DFT-LDA predicts that rock salt InAs [Fm$\bar{3}$m, No. 225] (remark: without LO-TO splitting) has a highest-frequency Γ mode without LO–TO splitting of 129 cm⁻¹. Experiment gives InAs (F-43m) a highest zone-centre phonon of 221.8 cm⁻¹ (polycrystal, 295 K, micro-Raman).

SevenNet-l3i5 (machine-learned potential) gives Mn$_{2}$IrCo$_{2}$PdGa$_{2}$ [P$\bar{4}$m2, No. 115] (remark: without LO-TO splitting) a highest-frequency Γ mode without LO–TO splitting of 246 cm⁻¹.

DFT (PBEsol) gives InScZnO4 [R3m] (remark: without LO-TO splitting) a highest-frequency Γ mode without LO–TO splitting of 625 cm⁻¹.

DFT (PBEsol) predicts that Y$_{2}$Cd$_{3}$Si$_{2}$ [C2/m, No. 12] (remark: without LO-TO splitting) has a highest-frequency Γ mode without LO–TO splitting of 407 cm⁻¹.